Compound & Space group & Case & Functional & Result & measured \\
\hline
K3B6O10Br & R3m & at the r²SCAN equilibrium geometry & CAM-B3LYP & calculated band gap 9.58 eV & - \\
orthorhombic LiGaSe2 & - & - & vdW-DF2 & calculated least direct gap 1.54 eV & band gap 3.34 eV (single crystal, 298 K) \\
H3PO4 & P21/c & - & LAK & volume 9.6 Å³ per atom & volume 9.12 Å³/atom (295 K, diffraction) \\
Bi7O5F11 & C2 & - & vdW-DF-cx & lattice constant a 13.482 Å; lattice constant b 5.531 Å; lattice constant c 9.188 Å; cell angle β 95.72 degrees & a = 13.524, b = 5.529, c = 9.189 Å (293 K, powder X-ray diffraction, on the paper's own axes) \\
Mn3Al2Si3O12 garnet & - & - & r²SCAN+D4 & volume 9.7 Å³ per atom & volume 9.81 Å³/atom (348 K, diffraction) \\
wurtzite-stannite Cu2CdGeS4 & Pmn21 & - & r²SCAN+D3 & formation energy -0.51 eV per atom & - \\
barium bismuth indium selenide Ba2BiInSe5 & Cmc21 & - & HSEsol & calculated band gap 1.74 eV & optical gap 1.4 eV (powder, 298 K, diffuse reflectance) \\
K2FeGe3Se8 & P21 & - & r²SCANh & calculated band gap 1.70 eV & band gap 1.95 eV (monoclinic) \\